DFT results

| Crystal | Space group | Functional | Result | experiment |
|---|---|---|---|---|
| Pb3TaS2 | P-6m2 | isotropic Eliashberg theory in PBEsol | superconducting critical temperature T_c from the isotropic Eliashberg equations 6.0 K | - |
| Rb2HfF6 | P-3m1 | r²SCAN | atomic volume 17.1 Å3/atom | volume = 17.43 Å³/atom (diffraction) |
| cubic LaAg2In | #225 | r²SCAN | atomic volume 23.3 Å3/atom | volume = 22.90 Å³/atom (diffraction) |
| cubic K2TiTeO6 | #225 | GGA-PBE | total magnetic moment per atom 0.00 Bohr magnetons per atom | - |
| monoclinic LiBPO4F | #4 | r²SCAN | atomic volume 11.4 Å3/atom | - |
| Cs2MgCrCl6 | C2/m | r2SCAN+rVV10 | total magnetic moment per atom 0.00 Bohr magnetons per atom | - |
| cubic PuPtPb | #216 | r²SCAN | density 13.77 g/cm^3; energy above the convex hull of competing phases 15 meV atom⁻¹; cohesive energy (E_coh) 4.64 eV/atom; total DOS at the Fermi energy 1.06 per eV per atom | - |
| trigonal K2PdBr3F3 | #156 | r2SCAN+rVV10 | density 3.73 g/cm^3; cohesive energy (E_coh) 3.09 eV/atom | - |